Crystal  Space group  Case  Functional  Volume per atom [Å³/atom]  measured
ZrSr6O8  Fm-3m, #225  under 6 GPa pressure  PET-OMat-S+D3(BJ) (machine-learned potential)  16.4  -
Si7C  Pm  -  DFT-PBEsol  17.2  -
1T-VSe2  -  uniaxial strain ∥ [0001]: -2%  rVV10  20.5  -
CrB-type NiB  -  -  DFT-r2SCAN  7.9  volume 8.02 Å³/atom (diffraction)
SiSSe  C2/m, #12  -  HSE06+D3  28.1  -
In3GaN4  I-42m  +2% biaxial strain in the (001) plane  DFT-r2SCAN  14.7  -
Sc2O3  R-3, #148  -  PET-OMAD-S (machine-learned potential)  12.2  Sc2O3 (Ia-3): volume 11.80 Å³/atom (diffraction)
A15 Nb3Ge  Pm-3n  -  SevenNet-l3i5 (machine-learned potential)  17.4  volume 17.25 Å³/atom (diffraction)
hexagonal TaB2  -  -  DFT (LDA)  8.8  volume 8.90 Å³/atom (diffraction)
InZr2  P63/mmc, #194  -  DFT-PBEsol  21.6  -
Cd2Mg3O5  Immm, #71  -  DFT-r2SCAN  10.9  -
Ga4Zn2InMgBa2  C222, #21  -  MACE-MPA-0 (machine-learned potential)  24.4  -